DFT results

When Cs2PuCl6 (P-3m1) (+0.8% biaxial strain in the (11-20) plane) is calculated with DFT-r2SCAN, the volume is 33 Å³/atom. Measurements on unstrained Cs2PuCl6 (P-3m1) find a volume of 32.26 Å³/atom (diffraction).
We ran DFT-r2SCAN on Zn3Al2S5Se (R3) (-1% biaxial strain in the (0001) plane) and found that its volume is 21 Å³/atom.
When Cd₂Ge₂AsP₃ (#5) (uniaxial [100] strain of +2%) is calculated with DFT-PBEsol, the volume is 23 Å³/atom.
When Ag₂GeS₃ (#9) is calculated with DFT-PBEsol, the volume is 22 Å³/atom. In the lab, Ag2GeS3 (Cmc21) shows a volume of 22.06 Å³/atom (diffraction).
When ordered Cs₀.₅Rb₀.₅Br (#187) is calculated with DFT-r2SCAN, the volume is 45 Å³/atom.
When Mo2InC (P-6m2) is calculated with SCAN, the volume is 14 Å³/atom.
When PtAg₂In (#119) is calculated with DFT (LDA) (remark: doubtful: it relaxed to a cell whose proportions differ from the given one's by over 8%), the volume is 16 Å³/atom.
We ran PET-MAD-S 1.6 (machine-learned potential) on ordered GeS₀.₂Se₀.₈ (#12) and found that its volume is 22 Å³/atom.
When PtAg₃ (#221) (uniaxial [001] strain of +1%) is calculated with rSCAN, the volume is 17 Å³/atom.
We ran WC on tetragonal PtS (uniaxial [100] strain of -1.5%) and found that its volume is 18 Å³/atom. In experiments on unstrained PtS (P42/mmc), the volume is 18.36 Å³/atom (diffraction).
We ran DFT-r2SCAN on ordered Hg₀.₈Zn₀.₂S (#119) (uniaxial [100] strain of +0.5%) and found that its volume is 25 Å³/atom.
We ran DFT-PBEsol on RbKPdC₂ (#156) and found that its volume is 25 Å³/atom.
When Ba₂Sn₃O₈ (#12) (-0.75% biaxial strain parallel to (001)) is calculated with DFT-r2SCAN, the volume is 16 Å³/atom.
When Ta2WRu (Fm-3m) is calculated with DFT-PBEsol, the volume is 16 Å³/atom.
When Ag₅Cu (#164) is calculated with DFT-PBEsol, the volume is 16 Å³/atom.
When PbFeO₃ (#221) is calculated with rSCAN, the volume is 11 Å³/atom.
When Gd₂Si₂O₇ (#12) (-0.75% biaxial strain parallel to (100)) is calculated with rigid-ion Morse (force field), the volume is 13 Å³/atom. Experiment gives unstrained Gd2Si2O7 (P-1) a volume of 12.29 Å³/atom (diffraction).
When Cs2TlInTe2 (Pm) (1 + 1 superlattice) is calculated with SevenNet-0 (machine-learned potential) (remark: doubtful: it relaxed to a cell whose proportions differ from the given one's by over 8%), the volume is 50 Å³/atom.
We ran SevenNet-0 (machine-learned potential) on ZrNbN2 (P4/mmm) and found that its volume is 12 Å³/atom.
When cubic AlAs (-0.5% biaxial strain parallel to (111)) is calculated with GFN1-xTB (tight binding), the volume is 22 Å³/atom. Experimentally, unstrained AlAs (F-43m) has a volume of 22.67 Å³/atom (diffraction).
We ran rev-vdW-DF2 on ordered Ga₀.₅Al₀.₅O (#166) and found that its volume is 11 Å³/atom.
When sulvanite-type Cu₃TaTe₄ is calculated with DFT-PBEsol, the volume is 25 Å³/atom.
When Zr₂TaNbO₈F₂ (#3) (+1.5% biaxial strain parallel to (001)) is calculated with r2SCAN+D3(BJ)-ATM, the volume is 13 Å³/atom.
When BaAu₂GaGe (#119) is calculated with DFT-HSE06, the volume is 23 Å³/atom.
We ran PET-MAD-S 1.6 (machine-learned potential) on PbGe₂SSeTe (#107) and found that its volume is 26 Å³/atom.
We ran MACE-MPA-0 (machine-learned potential) on Zr₃CoPtNiAl₃ (#174) and found that its volume is 17 Å³/atom.
When MgSnO3 (P21/m) (-0.8% uniaxial strain along [010]) is calculated with PET-OMat-S (machine-learned potential), the volume is 14 Å³/atom.
When Sc₃Pd₂Ga (#123) is calculated with vdW-DF3-opt1, the volume is 18 Å³/atom.
We ran PET-OMAD-S (machine-learned potential) on Mg₂CdTe₂Se (#36) and found that its volume is 31 Å³/atom.
When TiMoAu (#129) is calculated with DFT-r2SCAN, the volume is 16 Å³/atom.
We ran GFN1-xTB (tight binding) on GeSi5C2 (Amm2) and found that its volume is 16 Å³/atom.
When C15 ZrCr₂ is calculated with DFT-HSE06, the volume is 15 Å³/atom. When it is measured, the volume is 15.65 Å³/atom (diffraction).